Computed values

[PBE] ZrTe₅ (Cmcm, no. 63): density = 5.41 g/cm³, energy relative to competing phases = -43 meV/atom, cohesive energy (E_coh) = 3.56 eV atom⁻¹, Fermi-level density of states = 0.031 per eV per atom [observed: density 6.079 g/cm³ (298 K, pycnometry)]
[r2SCAN+rVV10] TiHfSe₄ (P3̄m1, no. 164): average volume per atom = 23.7 Å³ per atom
[r²SCAN] Na5Ti2Sb4 (C2): average volume per atom = 29.4 Å³ per atom
[r2SCAN+U+rVV10] CrMnTlI₆ (P3̄1c, no. 163): net spin moment = 0.89 Bohr magnetons per atom
[r²SCAN] NiH (P6₃/mmc, no. 194): calculated bandgap = 0.00 eV
[r2SCAN+rVV10] Nb2I7 (C2): average volume per atom = 36.3 Å³ per atom
[r²SCAN] Th₃ErAs₄ (Pm3̄m, no. 221) (remark: 4f moments left out): net spin moment = 0.00 Bohr magnetons per atom
[r²SCAN] Ti₂HfH₄ (Fd3̄m, no. 227): average volume per atom = 9.3 Å³ per atom
[r2SCAN+rVV10] Mo₃CsS₃ (P6₃/m, no. 176): density = 5.24 g/cm³, energy relative to competing phases = -61 meV/atom, cohesive energy (E_coh) = 4.97 eV atom⁻¹
[r2SCAN+U, with Eu²⁺ and U = 5 eV] Eu₂LiNaF₆ (R3̄, no. 148): r2SCAN+U energy of the lowest unoccupied 4f state = 14.7 eV, r2SCAN+U energy of the highest occupied 4f state = 3.8 eV
[HSE06] IrCaNaH₆ (F4̄3m, no. 216): calculated bandgap = 4.82 eV
[r²SCAN] IrFe₃ (Pm3̄m, no. 221): average volume per atom = 13.1 Å³ per atom
[r2SCAN+rVV10] Hf2TeBr6 (C2/m): average volume per atom = 32.1 Å³ per atom
[r2SCAN+U] LiNbO3-type ScFeO₃: average volume per atom = 10.9 Å³ per atom
[r2SCANh] Ta₂CaSr₃O₉ (P3̄m1, no. 164): calculated smallest valence-to-conduction band separation at the same k-point = 4.91 eV, calculated energy gap including spin-orbit interaction = 4.68 eV, density = 6.42 g/cm³, energy relative to competing phases = 53 meV/atom
[PBE] NiKCl₃ (P6₃/mmc, no. 194): average volume per atom = 24.7 Å³ per atom [observed: NiKCl3 (P63cm): volume 23.80 Å³/atom (diffraction)]
[r2SCAN+U] Rb2LiCrF6 (Fm-3m): average volume per atom = 13.6 Å³ per atom
[PBE] PdPbO₂ (Imma, no. 74): formation energy from the elements = -0.79 eV atom⁻¹
[r2SCAN+rVV10] CuSeO₃ (P4/nmm, no. 129): modulus of rigidity (G) = 26 GPa, Young modulus = 68.5 GPa
[r²SCAN] MoLi₂NF₅ (P1̄, no. 2): energetic preference for ferromagnetism over the lowest-lying alternative ordering = -62 meV per magnetic atom
[r2SCAN+U] MnSr₂TeO₆ (I4/m, no. 87): calculated smallest valence-to-conduction band separation at the same k-point = 1.69 eV
[spin-polarised G0W0 from HSE06 (with PBE+U's spin-orbit coupling added)] FeSnO2F2 (Pmn21), start: HSE06: HSE06+G0W0 band gap with spin-orbit coupling = 2.47 eV, exchange splitting of the conduction band minimum from G0W0 on top of HSE06 including spin-orbit coupling = 0.00 eV, E(lowest empty d) − E_CBM (G₀W₀/HSE06 + SOC) = 3.21 eV
[r2SCAN+U] NiPO₄ (Cmcm, no. 63): net spin moment = 0.44 Bohr magnetons per atom
[r2SCAN+U] La2MnGeO6 (R-3): formation energy from the elements = -2.96 eV atom⁻¹
[r²SCAN] ZnY₂Ge (Amm2, no. 38): calculated bandgap = 0.00 eV
[r²SCAN] Gd6FeCuCd (Immm): average volume per atom = 27.2 Å³ per atom
[PBE] ScMn2P2 (I4/mmm): formation energy from the elements = -0.89 eV atom⁻¹
[r2SCAN+U] olivine FePO₄: average volume per atom = 11.1 Å³ per atom [observed: volume 11.32 Å³/atom (diffraction)]
[r²SCAN] PbPt₂Lu₂ (P4/mbm, no. 127): density = 14.74 g/cm³, energy relative to competing phases = -8 meV/atom, cohesive energy (E_coh) = 5.68 eV atom⁻¹, Fermi-level density of states = 0.42 per eV per atom
[r²SCAN] TlAsO₃ (R3̄, no. 148), no spin: density = 6.46 g/cm³, cohesive energy (E_coh) = 3.95 eV atom⁻¹
[r2SCAN+rVV10] GaPdTiLi (F4̄3m, no. 216): net spin moment = 0.00 Bohr magnetons per atom
[DD-r2SCANH] BePO₂F₃ (I2₁2₁2₁, no. 24): calculated bandgap = 12.77 eV